Simulation summary

According to DFT-HSE06, ZnMgO$_2$ (Pmn2$_1$) has a calculated band gap of 3.51 eV. When Mg0.5Zn0.5O (alloy) is measured, the band gap is 4.5 eV (film, metastable solid solution).
At the DFT-r2SCAN level, Rb4MgP2 (R-3m) shows a calculated band gap of 0.73 eV.
At the DFT-HSE06 level, TaLi$_3$O$_4$ (C2/m) shows a calculated band gap of 4.07 eV. As measured, TaLi3O4 (alloy, Fm-3m) has a band gap of 4.65 eV.
According to DFT-HSE06, AlGa$_3$Sr (I4mm) has a calculated band gap of 0.00 eV.
At the r2SCAN+D3(BJ) level, Sc2ZnHfO6 (R3) shows a calculated band gap of 4.79 eV.
According to GW (G₀W₀@r2SCAN), kesterite ZnCu$_2$SiTe$_4$ has a calculated band gap of 1.05 eV. In the lab, ZnCu2SiTe4 (stannite, I-42m) shows a band gap of 1.47 eV (300 K, direct).
According to DFT-PBEsol, zincite (ZnO) (+0.8% biaxial strain in the (11-20) plane) has a calculated band gap of 0.68 eV. In the lab, unstrained ZnO (wurtzite, P63mc) shows a band gap of 3.37 eV.
At the DFT-r2SCAN level, W3Mo (R-3m) shows a calculated band gap of 0.00 eV.
According to DFT (LDA), L12 Ni$_3$Pt (Pm-3m) (-2% biaxial strain in the (110) plane) has a calculated band gap of 0.00 eV.
At the DFT-HSE06 level, CsHS (P2$_1$/m) (-0.5% biaxial strain in the (010) plane) shows a calculated band gap of 4.27 eV.
At the evGW0@PBEsol level, Sn$_2$HfS$_5$Se (Cm) shows a calculated band gap of 1.43 eV.
According to PBEsol+D3(BJ), Cd$_2$Mg$_2$KP$_3$ (R-3m) has a calculated band gap of 0.55 eV.
At the WC level, Al$_3$InP$_2$As$_2$ (Amm2) shows a calculated band gap of 0.88 eV.
At the DFT-r2SCAN level, Ag$_3$ScY$_2$O$_6$ (C2/m) shows a calculated band gap of 2.74 eV.
According to CAM-B3LYP, SnSi$_3$ (Pmmn) (-3% uniaxial strain along [010]) has a calculated band gap of 3.45 eV.
At the DFT-PBEsol level, SnZnCd (P6$_3$mc) (on the lattice of MgZnSn) shows a calculated band gap of 0.00 eV.
According to r2SCAN+D3(BJ), PdK$_2$F$_6$ (P-3m1) has a calculated band gap of 2.61 eV.
According to AM05, Fr$_2$AsP$_2$ (Fmmm) has a calculated band gap of 0.69 eV.
According to SCAN, InAlBAs3 (Pmn21) (on the lattice of InAlBP3) has a calculated band gap of 0.35 eV.
According to DFT-HSE06, MgCN$_2$ (R-3m) (-2% biaxial strain in the (0001) plane) has a calculated band gap of 4.91 eV.
According to PBE0-1/3, VRb$_2$Cl$_3$F (Immm) (+2.4% uniaxial strain along [001]) (remark: not the ground state) has a calculated band gap of 5.17 eV.
At the DFT-r2SCAN level, ScInGa2N4 (C2/m) shows a calculated band gap of 2.01 eV.
According to DFT-PBEsol, HfYP$_2$ (R-3m) has a calculated band gap of 0.00 eV.
At the DFT-PBEsol level, IrRuMnNb (F-43m) (+1% biaxial strain in the (111) plane, other dimensions held) shows a calculated band gap of 0.00 eV.